Computed values

Ga6P5N [#8] by MACE-MPA-0 (machine-learned potential) → volume per atom 18.9 Å^3/atom
MnCuCdAl [P4mm], (110) surface, 4.0 Å film by DFT-PBEsol → surface energy per unit area 1.44 J/m^2
monoclinic zirconia by DFT-PBEsol → volume per atom 11.6 Å^3/atom; vs observed: volume 11.74 Å³/atom (diffraction)
TaSnSe4 [#10], freestanding sheet, number of layers: 1 by DFT (LDA) → work function Φ 5.54 eV